DFT results

According to r2SCAN meta-GGA, Ba3Cu2O5 (space group Immm) has a heat of formation of -2.03 eV atom⁻¹.
At the r²SCAN+rVV10 level, W23Sn3Bi3 (space group P4mm, #99) shows a heat of formation of 0.06 eV atom⁻¹.
At the r2SCAN meta-GGA level, the (110) face of Ir3Si4 (space group Pnma, #62) shows an E_surf of 1.63 J m-2.
According to r²SCAN+U, iron(III) oxyfluoride (space group Cmmm, #65) has a net magnetization of 0.00 μ_B/atom.
According to G0W0 from r²SCAN, KTmZrSe4 (space group Pnma) (remark: 4f levels left out) has an offset of the lowest direct bandgap above the fundamental bandgap in one-shot GW before excitonic corrections of 0.00 eV.
At the r2SCAN meta-GGA level, AlCrO3 (space group R3c, #161) shows a net magnetization of 0.60 μ_B/atom.
According to HSE06 hybrid DFT, CuHg2GaS4 (space group I-4, #82) has a calculated minimum direct energy gap of 0.98 eV and a calculated Eg (with SOC) of 0.97 eV.
According to the study of a defect (r²SCAN+rVV10, against HSE06's band edges), H_i in Ag2HgSnSe3S (space group Cm, #8) has a defect formation energy E_f (EF at midgap, most favorable chemical potentials) of 0.77 eV.
At the HSE06 hybrid DFT level, TlCaPb2SnV3O12 (space group P-1, #2) shows a calculated band gap Eg of 3.20 eV.
According to r²SCAN+U, Ni15MnO16 (space group P-1) has a crystallographic density Dx of 6.68 g/cm3 and an energy relative to competing phases of 5 meV per atom.
According to r²SCAN+rVV10, BaCu2Te2 (space group Pnma, #62) has a volume of 25.3 Å3/atom.
At the DFT (PBEsol) level, Ni3Be2 (space group P4/mmm) shows a volume of 8.9 Å3/atom.
According to r2SCAN meta-GGA, rock-salt yttrium monoarsenide has a heat of formation of -1.82 eV atom⁻¹. When it is measured, the formation enthalpy is -77.4 kcal/mol (NaCl structure).
At the r2SCAN meta-GGA level, NbMn2Co4Sn4 (space group P4/mmm, #123) shows a volume of 18.7 Å3/atom.
At the r2SCAN meta-GGA level, Zr7MoB16 (space group P6/mmm, #191) shows a volume of 10.1 Å3/atom.
According to r2SCAN meta-GGA, α-Sr2VO4 (space group I4/mmm) has a volume of 13.1 Å3/atom. Measurements on it find a volume of 13.22 Å³/atom (diffraction).